Simulation summary

PET-OMat-S (machine-learned potential) predicts that ordered BaAu<sub>3</sub>Si<sub>0.5</sub>Ge<sub>0.5</sub> in P4mm, no. 99 has a volume of 24 Å³/atom.
r2SCAN+rVV10 predicts that Ga2AlN2P in P63mc has a volume of 14 Å³/atom.
GGA-PBEsol predicts that Sc<sub>2</sub>TiN<sub>3</sub> (scandium titanium nitride) in P-3m1, no. 164 has a volume of 10 Å³/atom.
r²SCAN predicts that LuAuTe2 in R-3m has a volume of 28 Å³/atom.
r²SCAN predicts that RbFeF6 in R-3m has a volume of 15 Å³/atom.
r²SCAN predicts that HfNb<sub>2</sub>P (hafnium niobium phosphide) in Cmcm, no. 63 has a volume of 17 Å³/atom.
r²SCAN gives NbPdAg in I4mm a volume of 17 Å³/atom.
HSE gives Ti4N2O5 in I4cm a volume of 10 Å³/atom.
GGA-PBEsol gives TaMnNiRh in I-4m2 (+0.75% uniaxial strain along [001]) a volume of 13 Å³/atom.
GGA-PBEsol predicts that K<sub>2</sub>CdH<sub>4</sub> (potassium cadmium hydride) in I4/mmm, no. 139 has a volume of 16 Å³/atom.
r²SCAN gives the Nb-Au compound NbAu<sub>7</sub> in Fm-3m, no. 225 a volume of 18 Å³/atom.
HSE06+D3(BJ) gives romarchite (SnO) (+2.4% [110] uniaxial strain) a volume of 17 Å³/atom. Measurements on unstrained SnO (P4/nmm) find a volume of 18.13 Å³/atom (296 K, diffraction).